DFT results

As measured, bulk InTe (I4/mcm) has a band gap of 0.22 eV (polycrystal, optical absorption). WC predicts that the (101) facet of InTe (I4/mcm) (8.1 Å slab) has a calculated bandgap energy of 0.17 eV.